Simulation summary

Formula & Symmetry & System & Method & Remark & Result & observed \\
\hline
VTiBa$_{2}$O$_{6}$ & P4/mmm & uniaxially strained by +3% along [001] & PBEsol & - & magnetic moment 0.1 μB per atom & - \\
reidite (ZrSiO$_{4}$) & I4$_{1}$/a & - & PBEsol & without LO-TO splitting & highest zone-center phonon 875 cm⁻¹ & highest zone-centre phonon = 887 cm⁻¹ (298 K, Raman) \\